DFT results

Pm-3m YPd3(111) on P63/mmc MoSe2(0001) by r²SCAN+rVV10 with HSE06 band edges (remark: this method failed a lab check: a barrier's change between two metals on one substrate) → n-type Schottky barrier height 0.468 eV, p-type Schottky barrier height 0.934 eV
P42/nmc HfO2(101) on R-3m RbErS2(0001) by r²SCAN+rVV10 with HSE06 band edges (remark: 4f levels left out) → valence band discontinuity ΔEv (positive if higher in HfO2) -5.58 eV, conduction band discontinuity ΔEc (positive if higher in HfO2) -2.44 eV
fcc elemental iron (space group Fm-3m) by DFT (r2SCAN) → mean atomic volume 12.1 A^3/atom [experimental value: volume 11.89 Å³/atom (diffraction)]
Fm-3m ScSb(100) on a P4/nmm ThOSe(001) substrate, fit 2 by r²SCAN+rVV10 (remark: this method failed a lab check: work of separation) → ideal work of separation 0.329 J m⁻²
InAlP2(001) with a Sc overlayer by DFT (r2SCAN) → interface energy per unit area -2.62 J m⁻²
amorphous SiO2/HfO2 stack with an oxide layer whose cations are 50% lutetium and 50% magnesium by DFT (r2SCAN) (remark: a learned potential made the glass) → Vth change -0.289 V, increase in total thickness (Δd) 1.99 angstrom, formation energy per cation from the crystalline oxide 0.167 eV
ZnS(001) with a Zn overlayer by r²SCAN with HSE06 band edges (remark: this method failed a lab check: a barrier's change between two contacts on one III–V crystal; this method failed a lab check: a barrier's change between two nitrides or other such compounds on Si or Ge) → n-type Schottky barrier height 1.20 eV, p-type Schottky barrier height 2.16 eV
Pm-3m BaSnO3(110) on top of Cm ScAl3N4(010) [wurtzite (11-20)] by r²SCAN+rVV10 with HSE06 band edges → valence band discontinuity ΔEv (positive if higher in BaSnO3) -1.92 eV, conduction band discontinuity ΔEc (positive if higher in BaSnO3) -4.37 eV